{"compound": "CdMg2O6Zn3", "space_group": "P3m1", "system": "(11-20) biaxial strain, ε = -1%", "method": "DFT-PBE", "hole mass (harmonic mean over directions) [m_e]": 1.151, "energy relative to the unstrained cell [meV/atom]": 1.962, "mean in-plane stress, positive in tension [GPa]": -2.858}
{"compound": "α-quartz silicon dioxide", "method": "PET-OMat-S (machine-learned potential)", "remark": "doubtful: the cell is unstable against strain in DFT", "elastic constant C44 [GPa]": 55.28, "expt.": "C44 = 58.2 GPa (α-quartz, single crystal, constant electric field)"}
{"compound": "AlGa5N6", "space_group": "Cm", "system": "(001) biaxial strain, ε = -3%", "method": "GFN1-xTB (tight binding)", "volume [Å³/atom]": 12.4}
{"compound": "VHfTaC3", "space_group": "P-3m1", "system": "P-3m1 order with 33% unlike pairs", "method": "PET-OMAD-S (machine-learned potential)", "volume [Å³/atom]": 10.6}
{"compound": "Au2N3PRb2Ti2", "space_group": "Fmm2", "method": "PW91", "formation energy [eV/atom]": -0.57}
{"compound": "ordered Ge0.125Si0.875", "space_group": "Amm2", "method": "DFT-r2SCAN", "lattice constant a [Å]": 3.865, "lattice constant b [Å]": 7.728, "lattice constant c [Å]": 10.93, "density [g/cm³]": 2.739, "mean distance to the nearest neighbour [Å]": 2.359}
{"compound": "ordered MnP0.5As0.5", "space_group": "Pmc2_1", "system": "(001) biaxial strain, ε = +1.5%", "method": "LAK", "calculated band gap [eV]": 0.00}
{"compound": "O9Pb3SnTi2", "space_group": "P4mm", "system": "+2% biaxial strain parallel to (100), zero out-of-plane strain", "method": "DFT-PBEsol", "calculated band gap [eV]": 1.61}
{"compound": "N6Ti5Zr", "space_group": "C2/m", "method": "DFT-PBE", "shortest distance from N to its first shell of neighbours [Å]": 2.097, "longest distance from N to its first shell of neighbours [Å]": 2.224}
{"compound": "S2SeZn3", "space_group": "C222", "system": "+2.4% axial strain along [010] at fixed cross-section", "method": "HSE06@PBE", "calculated band gap [eV]": 1.78}
{"compound": "sulphotsumoite (Bi3STe2)", "system": "(0001) biaxial strain, ε = -2.4%", "method": "r2SCAN+D3(BJ)", "energy relative to the unstrained cell [meV/atom]": 8.638, "mean in-plane stress, positive in tension [GPa]": -1.808}
{"compound": "MgSiN2 (magnesium silicon nitride)", "space_group": "R3m", "method": "GW (G0W0 from PBEsol)", "calculated band gap [eV]": 2.95, "expt.": "MgSiN2 (Pna21): band gap = 5.6 eV (X-ray emission and absorption)"}
{"compound": "ordered Sc0.25In0.25Al0.5N", "space_group": "I-4", "system": "+2.4% axial strain along [001] at fixed cross-section", "method": "DFT-PBEsol", "static dielectric constant": 11.2}
{"compound": "AuMn2", "space_group": "Cmcm", "method": "DFT-r2SCAN", "density of states within about 0.4 eV of the Fermi level [states/eV per atom]": 0.613, "largest spin moment on one atom [μB]": 3.700, "expt.": "AuMn2 (I4/mmm): ordered moment = 4.56 μB (single crystal, for Mn, 295 K, single-crystal neutron diffraction)"}
{"compound": "AgCu2Sn", "space_group": "R3m", "system": "pressure: 4 GPa", "method": "PET-MAD-S 1.6 (machine-learned potential)", "volume [Å³/atom]": 15.2}
{"compound": "TaW7", "space_group": "C2/m", "method": "PET-OMat-S (machine-learned potential)", "volume [Å³/atom]": 16.4}
{"compound": "Ga3N4Y", "space_group": "Pm-3m", "system": "constrained to the ScGa3N4 lattice", "method": "DFT-PBE", "mean distance to the nearest neighbour [Å]": 2.179, "mean distance from the Y site to its 6 nearest neighbours [Å]": 2.179}
{"compound": "NaGaSSe", "system": "sheet, on the lattice of InGaSSe", "method": "DFT-PBE", "remark": "without LO-TO splitting", "highest zone-center phonon [cm-1]": 218}
{"compound": "hexagonal yttria", "space_group": "P-3m1", "method": "DFT-PBEsol", "calculated band gap [eV]": 4.12, "expt.": "Y2O3 (Ia-3): band gap = 5.7 eV"}
{"compound": "CoMo2", "space_group": "Fm-3m", "method": "DFT-PBEsol", "volume [Å³/atom]": 15.2}
{"compound": "ordered Ge0.5Si2.5N4", "space_group": "I-4", "system": "+1.6% biaxial strain parallel to (001), zero out-of-plane strain", "method": "HSE06@PBE", "calculated smallest direct gap [eV]": 5.112}
{"compound": "CaPd", "space_group": "Pm-3m", "system": "on the lattice of CaHg", "method": "DFT-PBE", "density of states within about 0.2 eV of the Fermi level [states/eV per atom]": 0.430}
{"compound": "NbSnS2Se2", "space_group": "P3m1", "method": "rev-vdW-DF2", "density of states within about 0.2 eV of the Fermi level [states/eV per atom]": 0.417}
{"compound": "cubic K3Sb", "space_group": "Fm-3m", "system": "at 2 GPa", "method": "GW (G0W0 from LDA)", "calculated smallest direct gap [eV]": 2.389, "expt.": "K3Sb (cubic, Fm-3m): band gap = 1.4 eV (p-type photocathode)"}
{"compound": "C2InNb", "space_group": "P6_3mc", "method": "PET-OMat-S+D3(BJ) (machine-learned potential)", "elastic constant C44 [GPa]": 26.56, "Poisson's ratio (Hill average)": 0.373, "longitudinal speed of sound in a polycrystal [km/s]": 5.595, "transverse speed of sound in a polycrystal [km/s]": 2.518, "elastic Debye temperature [K]": 340.2}
{"compound": "Ag5In3O4", "space_group": "Pm", "system": "pressure: 4 GPa", "method": "DFT-PBEsol", "density [g/cm³]": 8.358, "mean distance to the nearest neighbour [Å]": 2.126, "mean distance from the Ag site to its first shell of neighbours [Å]": 2.322}
{"compound": "Al4CoCuNi2", "space_group": "Pmmm", "method": "DFT-PBEsol", "volume [Å³/atom]": 11.9}
{"compound": "GaPb", "space_group": "I-4m2", "method": "PET-OMAD-S (machine-learned potential)", "volume [Å³/atom]": 25.0}
{"compound": "ordered Sn0.5Si0.5O2", "space_group": "Pmmm", "system": "pressure: 10 GPa", "method": "DFT-r2SCAN", "volume [Å³/atom]": 9.7}
{"compound": "Mo2Ni", "space_group": "Fm-3m", "method": "DFT-PBEsol", "remark": "doubtful", "mean Fermi velocity [10⁵ m/s]": 3.598}
{"compound": "Si5Ge3", "space_group": "P-43m", "system": "+1.2% biaxial strain in the (111) plane", "method": "GFN1-xTB (tight binding)", "remark": "doubtful: the gap is so narrow that the bands may be inverted", "electron effective mass [m_e]": 0.32}
{"compound": "BiMg2Rb2Sb", "space_group": "P4mm", "method": "PBE+D3(BJ)", "volume [Å³/atom]": 34.0}